Computed values

[r2SCAN+D4] AgAl2Te3I (Cm) (remark: doubtful): hole conductivity effective mass (directional harmonic mean) = 0.649 m₀
[LDA] monoclinic HgSc2Se2Te2 (C2), +1.5% biaxial strain in the (001) plane: average volume per atom = 30.9 A^3/atom
[PBEsol] PdNi2AgSn2 (Cmmm): B0 = 125 GPa
[PBEsol] tetragonal ScGa4N5 (I-4m2): B0 = 177 GPa
[HSE06] trigonal Ca3Cu2Zn2P4 (P-3m1), -3% uniaxial strain along [0001]: calculated energy band gap = 0.84 eV
[N12] tetragonal YCuNiB2C (I-4m2): N(E) within ~0.2 eV of EF = 0.465 states/eV per atom
[HSE06] rhombohedral Cs3AuC4N4 (R3c) (remark: without LO-TO splitting): highest phonon wavenumber at q = 0 (without LO–TO splitting) = 2186 1/cm
[PBEsol] monoclinic Li2SiSe3 (Cc) (remark: without LO-TO splitting): highest phonon wavenumber at q = 0 (without LO–TO splitting) = 472 1/cm
[LDA] tetragonal Rb2AsI5 (I4mm): average volume per atom = 42.2 A^3/atom
[LAK] TlAsTe2 (R3m) (remark: doubtful: the gap is so narrow that the bands may be inverted): electron band mass = 0.17 m₀
[PBEsol] tetragonal Ti5WSb2 (P-4m2): calculated density = 8.235 g/cm³, average nearest-neighbor distance ⟨dNN⟩ = 2.611 angstrom, lattice constant a = 5.097 angstrom, lattice parameter c = 5.175 angstrom, average nearest-neighbor distance at the 14-coordinate W site = 2.963 angstrom
[r2SCAN] rhombohedral Ba4N2HCl (R-3m) (remark: without LO-TO splitting): highest phonon wavenumber at q = 0 (without LO–TO splitting) = 734 1/cm
[MACE-MPA-0 (machine-learned potential)] monoclinic Ba3Mg3Pd3Zn2Cd (Cm): polycrystalline transverse sound velocity = 1.677 km/s, ΘD (elastic) = 183.8 K
[LDA] AlN (F-43m), -1.5% uniaxial strain along [111]: average volume per atom = 10.1 A^3/atom [experimental value: unstrained AlN (P63mc): volume = 10.43 Å³/atom (diffraction)]
[PBEsol] orthorhombic Zr3InB4 (Pmmm): formation energy per atom = -0.81 eV per atom
[PBEsol] tetragonal Hf4GaPb (I422): N(E) within ~0.2 eV of EF = 0.604 states/eV per atom, GH = 68.38 GPa, Hill Young's modulus EH = 172.9 GPa, elastic stiffness constant C11 = 193.4 GPa, elastic stiffness constant C12 = 85.65 GPa, elastic stiffness constant C13 = 78.28 GPa